We ran PET-OMat-S (machine-learned potential) on trigonal MoNbCN (P3m1) and found that its bulk modulus is 304 GPa.
When tetragonal Rh2CaGe2 (I4/mmm) is calculated with GGA-PBEsol, the elastic constant C33 is 177.9 GPa, the elastic constant C44 is 56.39 GPa, the Poisson's ratio (Hill average) is 0.274, the longitudinal speed of sound in a polycrystal is 5.200 km/s, the transverse speed of sound in a polycrystal is 2.902 km/s and the elastic Debye temperature is 370.1 K.
We ran GGA-PBEsol on tetragonal MoNb (P4/mmm) (superlattice period 3 + 3) and found that its elastic Debye temperature is 390.4 K. As measured, Nb0.5Mo0.5 (alloy, bcc, Im-3m) has a Debye temperature of 380 K (calorimetric).
We ran GFN1-xTB (tight binding) on fcc copper (+2.25% isotropic strain within the (001) plane) and found that its volume is 14 Å³/atom. As measured, unstrained Cu (Fm-3m) has a volume of 11.50 Å³/atom (diffraction).